Computed values

La-doped wurtzite Al0.83Sc0.17N with La on 16.7% of cation sites, stress-free, one quasi-random Al32Sc8La8N48 cell | LDA (remark: not checked against measurements) | a-axis length 3.305 Å | lattice constant c 5.134 Å
Er-doped rocksalt GaN with 25% of the cation sites substituted, stress-free, one quasi-random Ga36Er12N48 cell | r2SCAN+rVV10 (remark: not checked against measurements) | a-axis length 4.442 Å
polar orthorhombic (Pca21) Hf0.5Zr0.5O2 with Ti on 12.5% of the cation sites, (001) film at 0% biaxial strain, one quasi-random Hf14Zr14Ti4O64 cell | LDA (remark: not checked against measurements) | a-axis length 5.171 Å | unit-cell parameter b 4.953 Å | lattice constant c 4.983 Å
Mn5Si3-type Ti5Si3 | r2SCAN | unit cell dimension a 7.444 Å | lattice parameter c 5.112 Å [measured: a = 7.429 Å (Mn5Si3 type)]
Y-doped rutile TiO2 with 1 Y replacing Ti and 1 interstitial H per 8 formula units, lowest arrangement found, stress-free, space group P1, the ideal rutile cell's axes a ≤ b | LDA (remark: not checked against measurements) | unit-cell dimension a 4.560 Å | b lattice parameter 4.718 Å | lattice parameter c 2.995 Å | volume per f.u. 32.18 Å3 | max(abs(α − 90°), abs(β − 90°), abs(γ − 90°)) 2.6 deg
perovskite BaTiO3, (110) film at +2% biaxial strain, space group Cm, pseudocubic axes a ≤ b | LDA (remark: not checked against measurements) | unit-cell dimension a 3.968 Å | b lattice parameter 3.969 Å | lattice parameter c 4.027 Å | volume per f.u. 63.39 Å3 | mean interoctahedral B–X–B bond angle 171.9 deg | max(abs(α − 90°), abs(β − 90°), abs(γ − 90°)) 1.7 deg
SrTiO3 in the perovskite structure with 1 Sc and 1 F substituting for Ti and O, respectively, per 4 f.u., lowest arrangement found, stress-free, space group P1, pseudocubic axes a ≤ b ≤ c | r2SCAN+rVV10 (remark: not checked against measurements) | unit-cell dimension a 3.899 Å | b lattice parameter 3.949 Å | lattice parameter c 3.968 Å | volume per f.u. 61.11 Å3 | mean interoctahedral B–X–B bond angle 167.9 deg | max(abs(α − 90°), abs(β − 90°), abs(γ − 90°)) 0.1 deg
zinc blende GaN with Yb on 25% of the cation sites, stress-free, one quasi-random Ga36Yb12N48 cell | PBEsol (remark: not checked against measurements) | a-axis length 4.655 Å
Hf0.5Zr0.5O2 in the polar orthorhombic Pca2_1 structure with Al replacing 6.25% of the cations and O vacancies on 1.56% (compensating) and 1.56% (uncompensated) of the O sites, stress-free, one quasi-random Hf15Zr15Al2O62 cell | r2SCAN (remark: not checked against measurements) | a-axis length 5.249 Å | unit-cell parameter b 5.024 Å | lattice constant c 5.054 Å
trigonal PtTe2 (platinum telluride) [#164] | PBEsol (remark: without dispersion, so weakly bound layers or chains may lie too far apart) | unit cell dimension a 4.044 Å | lattice parameter c 5.141 Å [measured: a = 4.026, c = 5.221 Å (Cd(OH)2 type, 293 K, X-ray powder diffraction)]
the 180° domain wall on (010) in polar orthorhombic (Pca21) Hf0.500Zr0.500O2, with the tetragonal pattern kept and the polar layers in register, one random arrangement of 216 sites | r2SCAN+rVV10 | monodomain lattice parameter a 5.251 Å | lattice constant b (of a single domain) 5.039 Å | c_single-domain 5.063 Å
zinc blende ZnO doped with 8.33% Mg on the cation sites, stress-free, one quasi-random Zn44Mg4O48 cell | r2SCAN (remark: not checked against measurements) | a-axis length 4.553 Å
rock salt GaN with Mg on 6.25% of the cation sites and compensating vacancies on 2.08% of the N sites, stress-free, one quasi-random Ga45Mg3N47 cell | r2SCAN+rVV10 (remark: not checked against measurements) | a-axis length 4.221 Å
polar orthorhombic Hf0.5Zr0.5O2 (space group 29) with cation-site Tb at 12.5% and compensating O vacancies on 3.12% of the O sublattice, stress-free, one quasi-random Hf14Zr14Tb4O62 cell | LDA (remark: not checked against measurements) | a-axis length 5.202 Å | unit-cell parameter b 5.041 Å | lattice constant c 5.083 Å
rock salt AlN with Ca on 25% of the cation sites and V on 12.5% of the cation sites, stress-free, one quasi-random Al30Ca12V6N48 cell | r2SCAN+rVV10 (remark: not checked against measurements) | a-axis length 4.353 Å
layered perovskite Sr2TiO4 (Ruddlesden-Popper type) with Pb occupying 4 of the Sr sites in every 4 formula units, lowest arrangement found, stress-free, space group P21/m, the ideal Ruddlesden-Popper cell's axes a ≤ b | LDA (remark: not checked against measurements) | unit-cell dimension a 3.855 Å | b lattice parameter 3.936 Å | lattice parameter c 12.400 Å | volume per f.u. 93.72 Å3 | mean interoctahedral B–X–B bond angle 173.9 deg | max(abs(α − 90°), abs(β − 90°), abs(γ − 90°)) 4.9 deg
InTe-II | r2SCAN (remark: without dispersion, so weakly bound layers or chains may lie too far apart) | unit cell dimension a 6.233 Å [measured: a = 6.154 Å (NaCl type, metastable, retained from high pressure, X-ray powder diffraction)]
(Al, V) co-doped rutile TiO2 with 1 Al and 1 V on Ti sites in 16 formula units, lowest arrangement found, stress-free, space group Cm, the ideal rutile cell's axes a ≤ b | PBEsol (remark: not checked against measurements) | unit-cell dimension a 4.585 Å | b lattice parameter 4.585 Å | lattice parameter c 2.929 Å | volume per f.u. 30.79 Å3 | max(abs(α − 90°), abs(β − 90°), abs(γ − 90°)) 0.5 deg
perovskite CaHfO3, (001) film at -1% biaxial strain, space group P21/m, pseudocubic axes a ≤ b | LDA (remark: not checked against measurements) | unit-cell dimension a 3.898 Å | b lattice parameter 3.898 Å | lattice parameter c 3.968 Å | volume per f.u. 60.25 Å3 | mean interoctahedral B–X–B bond angle 144.4 deg | max(abs(α − 90°), abs(β − 90°), abs(γ − 90°)) 2.0 deg
polar orthorhombic (Pca21) Hf0.75Zr0.25O2 with Sc on 6.25% of the cation sites and compensating vacancies on 1.56% of the O sites, stress-free, one quasi-random Hf23Zr7Sc2O63 cell | HSE06 (remark: not checked against measurements) | a-axis length 5.242 Å | unit-cell parameter b 5.040 Å | lattice constant c 5.077 Å
wurtzite Al0.75Sc0.25N with Hf on 6.25% of the cation sites and compensating vacancies on 2.08% of the cation sites, (0001) film at +1% biaxial strain, one quasi-random Al32Sc12Hf3N48 cell | PBEsol (remark: not checked against measurements) | a-axis length 3.315 Å | lattice constant c 4.834 Å
polar Pca2₁ phase of ZrO2 with 3.12 cat.% Ga and 3.12 cat.% Nb, stress-free, one quasi-random Zr30GaNbO64 cell | PBEsol (remark: not checked against measurements) | a-axis length 5.257 Å | unit-cell parameter b 5.039 Å | lattice constant c 5.062 Å
polar Pca2₁ phase of HfO2 with 12.5 cat.% Lu and 12.5 cat.% Ta, stress-free, one quasi-random Hf24Lu4Ta4O64 cell | r2SCAN (remark: not checked against measurements) | a-axis length 5.254 Å | unit-cell parameter b 5.037 Å | lattice constant c 5.070 Å
CsCl-type TlLa [#221] | PBEsol | unit cell dimension a 3.919 Å [measured: a = 3.936 Å (diffraction)]